{"formula": "monoclinic AuPt5", "sg": "#12", "case": "at 16 GPa", "xc": "HSE06", "near-Fermi-level density of states (DOS, window half-width ≈ 0.2 eV) [states/eV per atom]": 0.967}
{"formula": "hexagonal Ni5Cu", "sg": "#187", "case": "+1.5% (0001) biaxial strain", "xc": "r2SCAN", "near-Fermi-level density of states (DOS, window half-width ≈ 0.2 eV) [states/eV per atom]": 1.216, "spin polarization ratio near the Fermi energy [%]": -75.47, "largest local spin magnetic moment μ_spin [μ_B]": 0.778, "orbital moment m_orb of the most strongly magnetic element [μ_B]": 0.053, "E_strained − E_unstrained [meV per atom]": 5.782, "mean in-plane stress σ_∥ (positive = tensile) [GPa]": 5.631}
{"formula": "UCoGa5", "sg": "P4/mmm", "xc": "HSE06", "near-Fermi-level density of states (DOS, window half-width ≈ 0.2 eV) [states/eV per atom]": 0.299}
{"formula": "Cs2LiVI6", "sg": "P-3m1", "case": "+3% uniaxial strain along [0001]", "xc": "LAK", "near-Fermi-level density of states (DOS, window half-width ≈ 0.2 eV) [states/eV per atom]": 0.713, "spin polarization ratio near the Fermi energy [%]": 99.73, "largest local spin magnetic moment μ_spin [μ_B]": 2.067}
{"formula": "tetragonal W3As4", "sg": "#139", "xc": "r2SCAN+SOC", "near-Fermi-level density of states (DOS, window half-width ≈ 0.2 eV) [states/eV per atom]": 0.527}
{"formula": "monoclinic Ta5Cu", "sg": "#12", "xc": "SOGGA11", "near-Fermi-level density of states (DOS, window half-width ≈ 0.2 eV) [states/eV per atom]": 0.816}
{"formula": "trigonal BaZrPd2Sb2", "sg": "#164", "xc": "PBEsol", "near-Fermi-level density of states (DOS, window half-width ≈ 0.2 eV) [states/eV per atom]": 0.517}
{"formula": "tetragonal AlRuNi2C", "sg": "#123", "xc": "PBEsol", "near-Fermi-level density of states (DOS, window half-width ≈ 0.2 eV) [states/eV per atom]": 0.495, "Hill shear modulus [GPa]": 103.3, "Hill-averaged Young's modulus [GPa]": 271.2, "elastic tensor component C11 [GPa]": 395.1, "elastic tensor component C12 [GPa]": 170.5, "elastic tensor component C13 [GPa]": 129.4}
{"formula": "tetragonal ordered Sr0.5Ca0.5Co2C2", "sg": "#97", "case": "at the lattice parameters of SrCaCo4N4", "xc": "HSE06", "near-Fermi-level density of states (DOS, window half-width ≈ 0.2 eV) [states/eV per atom]": 0.292}
{"formula": "hexagonal FeS", "sg": "#187", "case": "at 3 GPa", "xc": "PBEsol", "remark": "not the ground state", "near-Fermi-level density of states (DOS, window half-width ≈ 0.2 eV) [states/eV per atom]": 0.969, "⟨v_F⟩ [10⁵ m/s]": 2.857, "spin polarization ratio near the Fermi energy [%]": -25.88, "largest local spin magnetic moment μ_spin [μ_B]": 1.972, "orbital moment m_orb of the most strongly magnetic element [μ_B]": 0.038, "experiment": "FeS (P-62c) at ambient pressure: ordered moment 3.21 μB (for Fe)"}
{"formula": "NiAgCu6", "sg": "P2/m", "xc": "mBEEF", "near-Fermi-level density of states (DOS, window half-width ≈ 0.2 eV) [states/eV per atom]": 0.352}
{"formula": "tetragonal PuRh2Si2", "sg": "#139", "case": "+3% (100) biaxial strain, out-of-plane dimension fixed", "xc": "r2SCAN", "remark": "not the ground state", "near-Fermi-level density of states (DOS, window half-width ≈ 0.2 eV) [states/eV per atom]": 0.742, "spin polarization ratio near the Fermi energy [%]": 48.97, "largest local spin magnetic moment μ_spin [μ_B]": 5.172, "E_strained − E_unstrained [meV per atom]": 21.82, "mean in-plane stress σ_∥ (positive = tensile) [GPa]": 7.907}
{"formula": "monoclinic Cr2TaZrC4", "sg": "#10", "case": "at the lattice parameters of Cr2TaNbC4", "xc": "PBEsol", "near-Fermi-level density of states (DOS, window half-width ≈ 0.2 eV) [states/eV per atom]": 0.710, "spin polarization ratio near the Fermi energy [%]": 44.31, "Hill shear modulus [GPa]": 168.1, "Hill-averaged Young's modulus [GPa]": 424.4, "largest local spin magnetic moment μ_spin [μ_B]": 1.326, "Poisson's ratio (Hill)": 0.262}
{"formula": "orthorhombic Mo2RhPt", "sg": "#65", "case": "under +4.5% shear between [100] and [010]", "xc": "WC", "near-Fermi-level density of states (DOS, window half-width ≈ 0.2 eV) [states/eV per atom]": 0.753, "⟨v_F⟩ [10⁵ m/s]": 4.529}
{"formula": "cubic Ru2NiAl", "sg": "#225", "case": "-0.5% (001) biaxial strain", "xc": "revTPSS", "near-Fermi-level density of states (DOS, window half-width ≈ 0.2 eV) [states/eV per atom]": 1.124, "⟨v_F⟩ [10⁵ m/s]": 2.739}
{"formula": "Sb2Al2NAs3", "sg": "P-4m2", "xc": "HSE06", "near-Fermi-level density of states (DOS, window half-width ≈ 0.2 eV) [states/eV per atom]": 0.326}